First-principles data

| Compound | Symmetry | Case | Theory | Remark | Result | observed |
|---|---|---|---|---|---|---|
| Mn6Hg2CN | P4/mmm | - | DFT (PBE) | - | total magnetic moment per atom 1.87 μB per atom | - |
| LiZrNbAg | Pmm2 | -1% biaxial strain in the (100) plane | PET-OMat-S (machine-learned potential) | - | E(ε) − E(0) 1.861 meV atom⁻¹; average in-plane stress (σxx + σyy)/2 (tensile > 0) -1.632 GPa | - |
| Cu4PbP10 | R3m | - | r2SCAN meta-GGA | - | CBM effective mass 0.21 mₑ | - |
| ScNiP | F-43m | - | DFT (PBEsol) | - | K0 143 GPa | - |
| Pb6SSe5 | Cm | - | DFT (PBE) | - | mass density 6.424 g/cm3; mean nearest-neighbour distance 2.977 Å; cell length a 15.30 Å; lattice constant b 5.182 Å; unit-cell edge length c 10.89 Å; lattice parameter β (conventional cell) 91.11 ° | - |
| GeSc2Se2Te2 | Imm2 | - | PET-OMAD-S (machine-learned potential) | without LO-TO splitting | highest optical phonon frequency at Γ 234 cm-1 | - |
| AlGa2P2As | I-4m2 | - | PET-OMAD-S (machine-learned potential) | - | heat of formation -0.42 eV/atom | - |
| InBSbAs | Pmm2 | - | DFT (PBE) | - | density of states at the Fermi level 0.519 states/eV per atom; ⟨vF⟩ 5.960 10⁵ m/s | - |
| MgZnO2 | Pmc21 | +1.6% uniaxial strain along [100] | GW (G0W0 from PBEsol) | - | calculated direct gap Eg,dir 3.785 eV | MgZnO2 (alloy, P63mc): band gap = 4.5 eV (film) |
| tetragonal germanium dioxide | - | +1.6% [100] uniaxial strain | DFT (PBEsol) | - | hole eff. mass (directional harmonic avg.) 1.436 mₑ; E(ε) − E(0) 1.193 meV atom⁻¹; uniaxial stress (tension positive) 2.759 GPa | - |
| GeSi3O8 | P312 | P312 order with 38% unlike pairs | r2SCAN meta-GGA | - | mass density 2.452 g/cm3; mean nearest-neighbour distance 1.623 Å; cell length a 5.054 Å; unit-cell edge length c 17.44 Å | - |
| Zr3Se2S4 | P-1 | +1% biaxial strain in the (001) plane | DFT (PBEsol) | - | hole eff. mass (directional harmonic avg.) 0.677 mₑ | - |
| InNi3 | I4/mmm | - | SevenNet-l3i5 (machine-learned potential) | - | K0 152 GPa | - |
| SbGa2AlN4 | P3m1 | - | PET-OMAD-S (machine-learned potential) | - | atomic volume 12.5 Å³/atom | - |
| Zn2STe | R3m | ε_biax = +0.8% in the (0001) plane | GLLB-SC | - | calculated band gap 0.93 eV | unstrained ZnS0.5Te0.5 (alloy): band gap = 2.36 eV |
| VSn3S7Se | P3m1 | - | rev-vdW-DF2 | - | atomic volume 22.2 Å³/atom | - |
| Li8GeO6 | P63cm | -0.5% [1-100] uniaxial strain | PET-OMat-S (machine-learned potential) | - | atomic volume 9.5 Å³/atom | unstrained Li8GeO6 (P63cm): volume = 9.37 Å³/atom (diffraction) |
| 4H-zinc sulfide | - | ε_biax = +0.8% in the (0001) plane | PET-OMat-S+D3(BJ) (machine-learned potential) | - | lowest Γ-point phonon frequency excluding acoustic modes (imaginary reported as negative) 56.70 cm-1 | - |
| rock-salt cesium chloride | Fm-3m | - | DFT (PBEsol) | - | atomic volume 41.0 Å³/atom | volume = 43.24 Å³/atom (diffraction) |
| HfTiW2Mo2 | Imm2 | ε_biax = -1% in the (001) plane | WC | - | electronic DOS in a window of about ±0.2 eV centered on the Fermi energy 0.491 states/eV per atom; E(ε) − E(0) 3.219 meV atom⁻¹; average in-plane stress (σxx + σyy)/2 (tensile > 0) -2.985 GPa | - |
| PbHgSeTe | Pmm2 | - | PBEsol+D3(BJ) | - | heat of formation -0.05 eV/atom | - |
| CeLaFe2Pb2 | P4mm | - | DFT (PBEsol) | doubtful | total magnetic moment per atom 0.49 μB per atom | - |
| In3B5C | Amm2 | - | rSCAN | - | electronic DOS in a window of about ±0.2 eV centered on the Fermi energy 0.202 states/eV per atom | - |
| HfVGe2 | R-3m | in the HfTiGe2 lattice | DFT (PBEsol) | - | calculated band gap 0.00 eV | - |
| Ti2GaAl | P4/mmm | ε_biax = +2.25% in the (001) plane | MACE-MPA-0 (machine-learned potential) | - | lowest Γ-point phonon frequency excluding acoustic modes (imaginary reported as negative) 144.1 cm-1 | - |
| GeMo3C3Sn | P3m1 | at 5 GPa | DFT (PBE) | - | electronic DOS in a window of about ±0.2 eV centered on the Fermi energy 0.531 states/eV per atom | - |
| In5Ga3Se5S3 | Pm | +1% biaxial strain in the (001) plane | r²SCAN+D3(BJ) | - | atomic volume 26.8 Å³/atom | - |
| Mg3Zn5O8 | P3m1 | 25% unlike-species pairs, P3m1 ordering | DFT (PBEsol) | - | heat of formation -1.92 eV/atom | - |
| In2GaAlSb4 | Pm | - | PBE+D3 | doubtful: it includes the strain energy of another functional's geometry | heat of formation -0.29 eV/atom | - |
| Mo4Se3Te5 | Pm | -3% biaxial strain in (001), no Poisson relaxation | rev-vdW-DF2 | doubtful | hole eff. mass (directional harmonic avg.) 0.700 mₑ; E(ε) − E(0) 25.51 meV atom⁻¹ | - |
| Ba2HfMnO6 | P4/mmm | - | PET-OMat-S (machine-learned potential) | not the ground state | Hill-averaged shear modulus GH 92.59 GPa; Young's modulus (Voigt–Reuss–Hill average) 226.8 GPa; c11 253.7 GPa; c12 78.81 GPa; c13 73.96 GPa; c33 276.8 GPa | - |
| PbAl2HfO6 | I-42m | at 20 GPa | DFT (PBEsol) | - | cell length a 5.047 Å; unit-cell edge length c 7.460 Å; mass density 9.361 g/cm3; mean nearest-neighbour distance 1.947 Å; minimum first-shell coordination distance d_min of O 1.862 Å; maximum first-shell O–neighbour separation r_max 2.084 Å | - |